First-principles data

CoCu (space group P63/mmc) was studied in SOGGA, where its theoretical band gap equals 0.00 eV.
Within HSE, AlBCr2 (space group P63/mmc, #194) (+1.6% [11-20] uniaxial strain, lateral dimensions fixed) is found to have a theoretical band gap of 0.00 eV.
Hf4S6Se4V (space group P3m1, #156) (at the lattice parameters of Hf4ZrS6Se4) was studied in r²SCAN+D3(BJ)-ATM, where its theoretical band gap equals 0.00 eV.
Within GGA-PBEsol, HfOTi2 (space group Cmmm, #65) is found to have a theoretical band gap of 0.00 eV.
Al2HfZn (space group P4/mmm, #123) was studied in HSE, where its theoretical band gap equals 0.00 eV.
Within HSE, Ag2BeSe4Si (space group I-4, #82) is found to have a theoretical band gap of 2.45 eV.
Within evGW@r²SCAN, Ba3In2O6 (space group I4/mmm, #139) is found to have a theoretical band gap of 2.14 eV. Experiment gives Ba3In2O6 (I4/mmm) a band gap of 2.8 eV (tetragonal, powder).
Within HISS, rock-salt InAs (space group Fm-3m) (-4.5% uniaxial strain along [110]) is found to have a theoretical band gap of 0.00 eV. Experiment gives unstrained InAs (cubic, F-43m) a band gap of 0.35 eV (293 K).
AgBiO2 (space group C2/m, #12) was studied in r²SCAN, where its theoretical band gap equals 1.78 eV.
Within LDA (VWN), 2H-Se2W (strained +4.5% in shear between [11-20] and [0001]) is found to have a theoretical band gap of 0.94 eV. Measurements on unstrained Se2W (2H, P63/mmc) find a band gap of 1.2 eV (bulk, indirect).
AsCsK2O4 (space group I-42m, #121) (at a pressure of 5 GPa) was studied in HSE, where its theoretical band gap equals 5.80 eV.
Within HSE, ordered Sr0.5Ca0.5O2 (space group C2, #5) ((001) biaxial strain, ε = +3%) is found to have a theoretical band gap of 5.13 eV.
Within HSE, ordered Sc0.25Ga0.5Al0.25N (space group Cmmm, #65) ((010) biaxial strain, ε = +1%) is found to have a theoretical band gap of 1.65 eV.
Within r²SCAN+D3(BJ), ordered Cd0.5Zn0.5O (space group P-4m2, #115) is found to have a theoretical band gap of 0.34 eV.
Within HSE, Ca2F2S (space group P-3m1, #164) is found to have a theoretical band gap of 4.78 eV.
Rb2TeBr4I2 (space group I4/m) was studied in HISS, where its theoretical band gap equals 2.57 eV.
Hg2STe2Zn (space group Cm, #8) was studied in mTASK, where its theoretical band gap equals 0.54 eV.
Within vdW-DF3-opt2, As2Ga2In5Sb5 (space group R3m, #160) is found to have a theoretical band gap of 0.00 eV.
GeSe2 (space group C2221, #20) (at the lattice parameters of SiSe2) was studied in r²SCAN, where its theoretical band gap equals 1.62 eV. When unstrained GeSe2 (amorphous) is measured, the optical gap is 2.2 eV (optical absorption).
NbS2Se6Sn3 (space group P3m1, #156) (at the lattice parameters of NbMo3S2Se6) was studied in r²SCAN+D3(BJ), where its theoretical band gap equals 0.00 eV.
Within HSE, BeCd3S4 (space group P-43m, #215) ((001) biaxial strain, ε = +1%) is found to have a theoretical band gap of 2.73 eV.
Bi2OS2 (space group Ibam, #72) was studied in WC, where its theoretical band gap equals 1.38 eV. When Bi2OS2 (P4/nmm) is measured, the optical gap is 0.99 eV (from a Tauc plot that assumes a direct transition, at an unstated temperature, by diffuse reflectance, on a powder).
La3LuS6 (space group P3m1, #156) was studied in GGA-PBEsol, where its theoretical band gap equals 1.99 eV.
AlGaNbTi (space group Pmmm, #47) ((100) biaxial strain, ε = -1%) was studied in r²SCAN, where its theoretical band gap equals 0.00 eV.
Within HSEsol, AgCl3Mg (space group P-31m, #162) ((11-20) biaxial strain, ε = +1.2%) is found to have a theoretical band gap of 4.45 eV.
BaCuGe2 (space group R-3m, #166) (at the lattice parameters of BaPdGe2) was studied in MS2, where its theoretical band gap equals 0.00 eV.
Within HSE03, ordered SrMgZnSi1.5Ge0.5 (space group C2, #5) (at the lattice parameters of Sr2Mg2Au2Si3Ge) is found to have a theoretical band gap of 0.00 eV.
Within DD-RSH-CAM, CsKSe (space group F-43m, #216) (at the lattice parameters of CsKS) is found to have a theoretical band gap of 3.91 eV.
CuGaHg2S2Te2 (space group P1, #1) was studied in TPSSh, where its theoretical band gap equals 0.48 eV.
Within HSE06+D3(BJ), CdISb (space group P21/m, #11) is found to have a theoretical band gap of 0.80 eV.
Within HSE, ordered AgTe0.25S1.75 (space group P1, #1) ((001) biaxial strain, ε = +1.2%) is found to have a theoretical band gap of 2.30 eV.
Within mBEEF, Ba2GaZn (space group P4/mmm, #123) is found to have a theoretical band gap of 0.00 eV.